Calculated properties

DFT (PBEsol) predicts that L21 NbRu$_2$Al has a lattice parameter a of 6.123 angstrom, a volumetric mass density of 9.316 g/cc and an average nearest-neighbor distance ⟨d$_{NN}$⟩ of 2.652 angstrom. As measured, it has a = 6.15 Å (295 K, powder X-ray diffraction).

r2SCAN+D3(BJ) gives monoclinic KBiHf$_2$O$_6$ (space group C2/m, monoclinic) a conduction-band effective mass of 1.43 m₀.

DFT (PBE) gives hexagonal LaNi$_3$Sn$_2$ (space group P6/mmm, hexagonal) an E$_f$ of -0.32 eV atom⁻¹.

HSE06@PBE predicts that cubic zirconia (space group Fm-3m, cubic) (at 5 GPa) has a calculated bandgap energy of 5.38 eV. As measured, ZrO2 (cubic fluorite, Fm-3m) at ambient pressure has a band gap of 5.8 eV (indirect).

DFT (PBE) gives trigonal InGaPSb (space group P3m1, trigonal) (+0.8% biaxial strain in the (0001) plane) a lattice parameter a of 4.308 angstrom, a c-axis length of 7.142 angstrom, a volumetric mass density of 4.880 g/cc, an average nearest-neighbor distance ⟨d$_{NN}$⟩ of 2.604 angstrom, a smallest first-neighbour distance of phosphorus of 2.569 angstrom and a d$_{max}$ from P to its first coordination shell of 2.577 angstrom.

DFT (PBE) predicts that cubic Mg$_3$P$_2$ (magnesium phosphide) (space group Pn-3m, cubic) (+1.5% biaxial strain in the (111) plane) has a lattice parameter a of 6.064 angstrom, a volumetric mass density of 2.010 g/cc, an average nearest-neighbor distance ⟨d$_{NN}$⟩ of 2.607 angstrom, a smallest first-neighbour distance of phosphorus of 2.603 angstrom, a d$_{max}$ from P to its first coordination shell of 2.644 angstrom and a strain along the (111) plane normal of -0.851 %. Experimentally, unstrained Mg3P2 (Ia-3) has a density of 2.05 g/cm³. Experimentally, unstrained Mg3P2 (Pn-3m) has a = 5.92 Å (diffraction).

DFT (PBE) predicts that monoclinic hafnium oxide (+2.4% biaxial strain in the (001) plane) has a calculated bandgap energy of 4.09 eV. In experiments on unstrained HfO2 (P21/c), the band gap is 5.9 eV.

WC gives orthorhombic Mg$_2$ZnO$_3$ (space group Immm, orthorhombic) an E$_f$ of -2.31 eV atom⁻¹.

PET-OMat-S (machine-learned potential) predicts that tetragonal Ti$_3$Ru$_5$RhAl$_3$ (space group P4mm, tetragonal) (+1.5% uniaxial strain along [100]) has a strain energy per atom of 2.616 meV/atom and a σ (uniaxial, tension positive) of 3.887 GPa.

DFT (PBEsol) gives rock-salt silver chloride (space group Fm-3m, cubic) a volumetric mass density of 5.896 g/cc, an average nearest-neighbor distance ⟨d$_{NN}$⟩ of 2.723 angstrom, a lattice parameter a of 5.445 angstrom and a mean distance d$_{avg}$ of the 6 nearest atoms from the Ag site of 2.723 angstrom. Measurements on it find a density of 5.55 g/cm³ (chlorargyrite) and a = 5.54 Å (sodium chloride structure, 298 K).

MACE-MPA-0+D3(BJ) (machine-learned potential) gives rhombohedral AlB$_5$N$_6$ (space group R32, rhombohedral) an average volume per atom of 9.3 Å³ per atom.

SevenNet-l3i5 (machine-learned potential) predicts that tetragonal InGa$_2$SbN$_4$ (space group P-42m, tetragonal) has an E$_f$ of 0.01 eV atom⁻¹.

DFT (PBEsol) predicts that monoclinic Co$_4$NiRuCu$_2$ (space group P2/m, monoclinic) has an E$_f$ of 0.19 eV atom⁻¹.

r2SCAN+D3(BJ) gives TaWS2Se2 (space group P3m1) (+1.2% biaxial strain in the (0001) plane) a calculated bandgap energy of 0.00 eV.

DFT (PBE) gives rhombohedral YSc$_2$Ga$_2$N$_5$ (space group R3m, rhombohedral) an average volume per atom of 11.4 Å³ per atom.

PET-OMat-S+D3(BJ) (machine-learned potential) gives SiSe2 (space group P3121) (-0.5% biaxial strain in the (0001) plane) a lowest zone-center optical phonon frequency (negative if imaginary) of 35.08 cm⁻¹.